DFT results

formula; symmetry; system; experiment; theory; remark; cell volume per atom [Å³ per atom]
BaFeIrO6; P312; at 1.5 GPa; -; CHGNet 0.3.0 (machine-learned potential); -; 15.1
MgCdO2; P4/nmm; -; -; SOGGA; -; 11.4
NiAs-type barium oxide; -; biaxially strained by -2% in the (10-10) plane; -; PET-MAD-S 1.6 (machine-learned potential); -; 20.2
rhombohedral Ge3 Se5 Sn2; R-3m, rhombohedral; -; -; PET-MAD-S 1.6 (machine-learned potential); -; 24.4
A15 Nb3Ir; -; biaxially strained by +2.4% in the (111) plane; unstrained Nb3Ir (Pm-3n): volume 16.92 Å³/atom (diffraction); DFT-PBEsol; -; 17.0
triclinic Cl2 F1 I1; P-1, triclinic; -; -; rVV10; -; 26.0
tetragonal Ge2 Np1 Rh2; I4/mmm, tetragonal; -; -; DFT (LDA); -; 16.6
orthorhombic Cu2 S2 Sn1 Te1; Imm2, orthorhombic; -; -; PET-OMAD-S (machine-learned potential); -; 21.9
cubic chlorine; I-43m, cubic; -; Cl (Cmce): volume 29.12 Å³/atom (160 K, diffraction); rev-vdW-DF2; -; 45.4
monoclinic C12H10Se2; P21/c, monoclinic; -; -; rVV10; -; 11.5
rhombohedral C3 Ti4; R-3m, rhombohedral; -; -; SevenNet-l3i5 (machine-learned potential); -; 11.6
tetragonal Cu4 Ni1 Pd1 Zn6; I4/mmm, tetragonal; -; -; HISS; -; 12.9
trigonal Mo3 S1 Se7 W1; P3m1, trigonal; -; -; rVV10; -; 21.0
rhombohedral Ho1 Li1 O2; R-3m, rhombohedral; -; -; DFT-PBEsol; -; 11.8
TaNi3; P63/mmc; -; TaNi3 (Pmmn): volume 12.22 Å³/atom (diffraction); DFT-PBEsol; -; 11.9
RhAgP2O8; C2/m; -; -; DFT-r2SCAN; -; 12.0
monoclinic C3H9ClPb; P21/m, monoclinic; pressure: 4 GPa; -; rVV10; -; 9.3
C4H3N3; Pc; -; volume 10.74 Å³/atom (158 K, diffraction); r2SCAN+D4; -; 10.4
orthorhombic Nb1 V2 W9; Immm, orthorhombic; -; -; HSE12s; -; 15.4
orthorhombic Co3 Fe1 Ni4; Immm, orthorhombic; biaxially strained by +1.6% in the (100) plane; -; DFT-PBEsol; -; 10.6
tetragonal Br2 Cl2 Cu1 Tl2; I4/mmm, tetragonal; biaxially strained by -1% in the (110) plane; -; DFT-PBEsol; -; 25.7
rhombohedral Pb1 S1 Sn1 Te1; R3m, rhombohedral; -; -; SevenNet-l3i5 (machine-learned potential); -; 29.7
tetragonal Au5 Ta1; P4/mmm, tetragonal; [100] axis strained uniaxially by +0.75%; -; PET-OMat-S (machine-learned potential); -; 17.9
tetragonal Co3 Fe8 Mn1 Pd4; P4mm, tetragonal; -; -; DFT-r2SCAN; -; 12.8
cubic Co1 Mn2 Zn1; F-43m, cubic; -; -; DFT (LDA); "not the ground state; doubtful"; 10.9
orthorhombic Au3 P1 Se4; Pmn21, orthorhombic; -; -; DFT-HSE06; -; 25.7
A15 Mo3Al; Pm-3n; +1% uniaxial strain along [111]; -; EAM (force field); -; 16.5
triclinic C16H11ClO; P1, triclinic; [010] axis strained uniaxially by +1.5%; unstrained C16H11ClO (P1): volume 10.22 Å³/atom (100 K, diffraction); rVV10; -; 9.9
orthorhombic palladium disulfide; Pnnm, orthorhombic; -; PdS2 (Pbca): volume 18.99 Å³/atom (diffraction); DFT-PBEsol; -; 17.1
monoclinic Hf2 Se6 Ti1; C2/m, monoclinic; [010] axis strained uniaxially by +1%; -; rev-vdW-DF2; -; 23.9
Be3N2; P63/mmc; -1.5% biaxial strain in the (0001) plane; unstrained Be3N2 (Ia-3): volume 6.75 Å³/atom (diffraction); DFT-HSE06; -; 6.6
triclinic C3 S8; P-1, triclinic; -; volume 20.98 Å³/atom (diffraction); optB88-vdW; -; 20.5